With DFT-PBEsol, we obtain for ordered NbGa₀.₅Al₁.₅ (space group R3̄m) a volume of 15 Å³ per atom. With DFT (LDA), we obtain for ordered Sr₂.₅Ca₀.₅Ag₂Hg (space group C2/m) (with the lattice vectors of Sr₅CaAg₄Zn₂) a density of states within about 0.4 eV of the Fermi level of 0.671 states/eV per atom. With DFT (r2SCAN), we obtain for Al2SSe2 (space group I41md) (remark: doubtful: two programs disagree under PBEsol) a volume of 27 Å³ per atom. With PET-MAD-S 1.6 (machine-learned potential), we obtain for Cd4SnSSe4 (space group R3m) a bulk modulus of 63 GPa. Calculations on BaAgZn₂ (space group R3̄m) with PET-OMAD-S (machine-learned potential) yield a shear modulus (Hill average) of 13.50 GPa, a Young's modulus (Hill average) of 36.48 GPa, an elastic constant C11 of 85.47 GPa, an elastic constant C12 of 43.99 GPa, an elastic constant C13 of 16.80 GPa and an elastic constant C33 of 58.47 GPa. Calculations on Rb₂TiBr₂Cl₄ (space group I4/mmm) with DFT (r2SCAN) (remark: doubtful) yield a hole mass (harmonic mean over directions) of 1.373 m_e. Calculations on TaMo₆ (space group R3̄m) with PET-OMat-S (machine-learned potential) yield a volume of 16 Å³ per atom. Calculations on Mg₃Sc₄Zr (space group P4/mmm) with DFT-PBEsol yield a resistivity at 300 K of 50 μΩ cm. Calculations on arsenic triselenide (space group P3̄m1) with r²SCAN+D4 yield a volume of 23 Å³ per atom. In experiments on As2Se3 (P21/c), the volume is 25.62 Å³/atom (diffraction). With hybrid DFT (HSE06), we obtain for L12 Pt₃Pd (with the lattice vectors of Pt₃Ag) a lowest optical phonon at the zone centre (negative if imaginary) of 118.1 cm⁻¹. With M08-HX, we obtain for KCu₂BiCl₆ (space group R3̄) a calculated band gap of 6.6 eV. With WC, we obtain for WAlSe4 (space group Cmmm) a density of states within about 0.4 eV of the Fermi level of 0.635 states/eV per atom. With mBEEF, we obtain for ordered Hg₀.₅Zn₀.₅Se₀.₅Te₀.₅ (space group R3m) an energy of formation of -0.4 eV per atom. Calculations on HfMnAu₄ (space group P4/mmm) with DFT-PBEsol yield a lowest optical phonon at the zone centre (negative if imaginary) of 58.47 cm⁻¹. Calculations on hafnium diselenide (space group Pbca) with optB86b-vdW yield a calculated band gap of 0.8 eV. Experimentally, HfSe2 (P-3m1) has a band gap of 1.13 eV (n-type). Calculations on AgAuCuZn (space group Pmmm) with rMS-RPBEl yield a volume of 15 Å³ per atom. Calculations on MgRuPdIn (space group F4̄3m) with r²SCAN-L yield a density of states within about 0.2 eV of the Fermi level of 0.435 states/eV per atom and a mean Fermi velocity of 5.413 10⁵ m/s. Calculations on NbRu₅ (space group P6̄2m) with PET-OMAD-S (machine-learned potential) yield an elastic constant C44 of 122.5 GPa, a Poisson's ratio (Hill average) of 0.301, a longitudinal speed of sound in a polycrystal of 6.221 km/s, a transverse speed of sound in a polycrystal of 3.317 km/s and an elastic Debye temperature of 458.3 K. With r²SCAN+rVV10, we obtain for MnIn₂S₂Se₂ (space group P1) a volume of 26 Å³ per atom. Calculations on Mg₂PtAg (space group P4/mmm) with hybrid DFT (HSE06) yield a density of states within about 0.2 eV of the Fermi level of 0.293 states/eV per atom and a mean Fermi velocity of 9.281 10⁵ m/s. With hybrid DFT (HSE06), we obtain for Ag₆CuNiIn₄ (space group Cm) a volume of 18 Å³ per atom. With DFT-PBEsol, we obtain for HfZr₂ (space group I4/mmm) a resistivity at 300 K of 35 μΩ cm. Calculations on Hf₂N₂O (space group I4/mmm) with DFT (r2SCAN) yield a static permittivity of 12. Calculations on BaHfAs₂O₈ (space group C2/m) (pressure: 16 GPa) with DFT (r2SCAN) yield a mean electronic relative permittivity of 3.480 and a long-wavelength refractive index (mean over directions) of 1.865. With rev-vdW-DF2, we obtain for GaAlO₃ (space group R3m) (pressure: 1 GPa) a lattice constant a of 3.103 Å, a lattice constant c of 17.83 Å, a density of 4.848 g/cm³, a mean distance to the nearest neighbour of 1.908 Å, a shortest distance from Al to its first shell of neighbours of 1.985 Å and a longest distance from Al to its first shell of neighbours of 2.046 Å. With TM, we obtain for TiSi2C3 (space group P3m1) (-3% uniaxial strain along [0001], other dimensions held) an energy relative to the unstrained cell of 14.07 meV/atom and a uniaxial stress, positive in tension of -13.53 GPa. Calculations on K3SbTe3 (space group R3m) with HISS yield a calculated smallest direct gap of 1.824 eV. Calculations on Ti₂InC MAX phase (uniaxial strain ∥ [0001]: -2.25%, transverse dimensions constant) with LDA (VWN) yield a density of states within about 0.2 eV of the Fermi level of 0.316 states/eV per atom. With B3LYP, we obtain for Rb₂SeCl₄I₂ (space group I4/m) a calculated smallest direct gap of 2.999 eV. With DFT-PBEsol, we obtain for HfScCu (space group I4mm) (remark: doubtful) a resistivity at 300 K of 105 μΩ cm. With DFT-PBEsol, we obtain for Sc₂RuCo (space group P4/mmm) an energy of formation of -0.4 eV per atom. With hybrid DFT (HSE06), we obtain for Ta₅Pt (space group Cmmm) a density of states within about 0.2 eV of the Fermi level of 0.490 states/eV per atom.